Simulation summary

compound  space group  case  functional  remark  result  experimental value
Mn2Rh3Ge  P-3m1  -  rVV10  -  V/N 14 Å^3/atom  -
MgScSn6  P4/mmm  -  PET-OMat-S (machine-learned potential)  without LO-TO splitting  top zone-centre optical mode 150 cm-1  -
ordered NbReS2.5Te1.5  P3m1  +2% isotropic strain within the (0001) plane  HSE06+D3(BJ)  -  computed bandgap 0.0 eV  -
Co8Al  I4/mmm  treated as non-magnetic  PBEsol  -  V/N 10 Å^3/atom  -
InSbSe3  Cmc21  -  HSE06+D3  -  computed minimum direct band gap 1.487 eV  InSbSe3 (Pnma): band gap = 0.92 eV (optical measurement)
LuTeF  Cmcm  -  PET-MAD-S 1.6+D3(BJ) (machine-learned potential)  -  lowest q = 0 optical phonon frequency ν_opt (minus sign if imaginary) 71.39 cm-1  -
CuAg  Pmma  -  r2SCAN-L  -  enthalpy of formation 0.1 eV/atom  -
SrPbCuO2F2  Cmcm  -  SevenNet-0 (machine-learned potential)  -  bulk modulus 82 GPa  -
FeAlO4  I41md  -  OFR2  -  net magnetic moment μ 0.0 μB/atom  -
CdZnGeSe4  I-4  -4.5% isotropic strain within the (001) plane  PBEsol+D3  doubtful  hole effective mass (harmonic mean over directions) 0.720 mₑ  -
Sr3PtAl2InSb2  Amm2  -  r2SCAN  -  D(E) averaged from about 0.2 eV below to about 0.2 eV above E_F 0.297 states/eV per atom  -
ordered RbTe0.75Se0.25  Pm  -  HSE06  -  electron band mass 0.79 mₑ  -